Calculated properties

GFN1-xTB (tight binding) run on ZrSe2, two-dimensional (2D) nanosheet, -1.2% uniaxial strain along the shortest lattice vector finished: calculated band gap = 0.62 eV
DFT (r2SCAN) run on Co3In2Te2 (R-3m), no spin finished: mean atomic volume = 18.7 Å^3/atom
rev-vdW-DF2 run on trigonal GeAs2CTe5 (P3m1, No. 156) finished: mean atomic volume = 25.0 Å^3/atom
rev-vdW-DF2 run on SnGeSe2 (Pmn21) (remark: doubtful) finished: electron effective mass = 0.23 mₑ
PET-MAD-S 1.6 (machine-learned potential) run on trigonal ordered In0.5Ga0.5Sb (P3m1, No. 156) finished: K_0 = 44 GPa
DFT (r2SCAN) run on cubic RbAu (Pm-3m, No. 221) finished: mean atomic volume = 34.5 Å^3/atom; vs measured: volume 34.64 Å³/atom (diffraction)
DFT (r2SCAN) run on barium monoferrite (BaFe2S4) (remark: doubtful) finished: electron effective mass = 3.17 mₑ
DFT (PBE) run on tetragonal ordered Ge2.5Si0.5N4 (I-4, No. 82) (remark: doubtful) finished: orientationally averaged effective hole mass (harmonic average) = 1.460 mₑ
DFT (PBEsol) run on ReSTe, sheet, on the lattice of WSTe finished: mean nearest-neighbor separation = 2.497 Å, z_max − z_min of the atomic positions = 3.381 Å, average nearest-neighbor distance at the 6-coordinate Re site = 2.565 Å
DFT (r2SCAN) run on cubic TiWCo4 (F-43m, No. 216), +2.25% biaxial strain parallel to (111) (remark: doubtful) finished: mean atomic volume = 12.6 Å^3/atom
DFT (PBEsol) run on Sb2SeTe2, two-dimensional (2D) nanosheet, ε_biax = +3% in plane finished: mean nearest-neighbor separation = 2.963 Å, z_max − z_min of the atomic positions = 7.005 Å, shortest Se–neighbor distance in the first coordination shell = 2.833 Å, distance from selenium to the furthest atom in its first coordination sphere = 2.833 Å
DFT-LDA run on TlSe-type InGaSe2 (I4/mcm), -0.75% biaxial strain in the (110) plane finished: mean atomic volume = 23.6 Å^3/atom
DFT (r2SCAN) run on hcp Cu (P63/mmc) (remark: without LO-TO splitting) finished: highest optical phonon frequency at Γ = 259 cm⁻¹
DFT (PBE) run on K2AgInCl6 (Fm-3m) finished: K_0 = 27 GPa
DFT (PBE) run on trigonal TiCo6Ge3Si3 (P3m1, No. 156), -3% biaxial strain parallel to (0001) finished: average DOS within approximately ±0.4 eV of the Fermi level = 0.739 states/eV per atom, spin polarisation near the Fermi level = -1.18 %, largest atomic spin magnetic moment = 0.338 μ_B, strain energy per atom = 26.18 meV/atom, average in-plane normal stress (+ tensile, − compressive) = -12.23 GPa
DFT (r2SCAN) run on monoclinic HfZrTi4N6 (C2/m, No. 12) finished: mean atomic volume = 10.4 Å^3/atom